{"formula": "MoSTe", "sg": "#164", "case": "two-dimensional crystal, 3L", "xc": "PBE+D3(BJ)", "energy of cleavage [J/m^2]": 0.60}
{"formula": "Cu2AlSn", "sg": "#187", "case": "neutral Al vacancy (V_Al), periodic cell with 32 atoms", "xc": "DFT (LDA)", "near-Fermi-level density of states (DOS, window half-width ≈ 0.4 eV) [states/eV per atom]": 0.378}
{"formula": "MoO2Cl2", "sg": "#26", "xc": "DFT-r2SCAN", "remark": "doubtful: it includes the strain energy of another functional's geometry", "formation energy per atom [eV per atom]": -1.63, "experimental value": "MoO2Cl2 (phase not stated): formation enthalpy -171.4 kcal/mol (298 K)"}
{"formula": "Sn3S2Se4", "sg": "#8", "case": "two-dimensional crystal, 2L", "xc": "PBE+D3(BJ)", "remark": "doubtful", "E_vac − E_VBM [eV]": 5.85}
{"formula": "Ta2O5", "sg": "Cmmm", "case": "(010) surface, 13.1 Å film", "xc": "DFT-r2SCAN", "E_vac − E_VBM [eV]": 5.87}
{"formula": "SnBiSbTe4", "sg": "#160", "case": "two-dimensional crystal, 1-layer slab", "xc": "DFT (LDA)", "E_vac − E_VBM [eV]": 5.09}
{"formula": "MoRuN2", "sg": "#194", "xc": "DFT-PBE", "near-Fermi-level density of states (DOS, window half-width ≈ 0.2 eV) [states/eV per atom]": 0.762}
{"formula": "TiO2 (anatase)", "case": "substitutional N impurity at the O site (N_O), +2.4% biaxial strain in the (001) plane, 1/20 doping", "xc": "BLYP", "total spin magnetic moment of the cell [Bohr magnetons]": 1, "maximum spin magnetic moment on a single atom [Bohr magnetons]": 0.716}
{"formula": "InGaNAs(11-20) slab", "sg": "#156", "case": "7.5-Å-thick slab", "xc": "optB86b-vdW", "electron affinity χ [eV]": 4.64}
{"formula": "Nb", "xc": "DFT-PBE", "cell volume per atom [Å³ per atom]": 18.1, "experimental value": "volume 18.56 Å³/atom (diffraction)"}
{"formula": "GaBBi2", "sg": "P3m1", "case": "neutral Ga interstitial, 36-atom cell, from the pure elements", "xc": "DFT-PBEsol", "remark": "doubtful: it includes the strain energy of another functional's geometry", "defect formation enthalpy ΔH_f [eV]": 0.99}
{"formula": "ScInAl2O6", "sg": "#164", "xc": "DFT-PBEsol", "ε_s": 13.3}
{"formula": "In2SeS", "sg": "P63mc", "case": "sheet, 2 layers", "xc": "DFT-r2SCAN", "theoretical direct band gap [eV]": 1.659}
{"formula": "WMoSi4", "sg": "#65", "xc": "DFT-PBE", "cell volume per atom [Å³ per atom]": 13.7}
{"formula": "RuCoAl2(110) slab", "sg": "#123", "case": "8.2-Å-thick slab", "xc": "DFT (LDA)", "work function φ [eV]": 5.05}
{"formula": "Cd4Te3Se", "sg": "#215", "xc": "DFT (LDA)", "θ_D^el [K]": 169.2}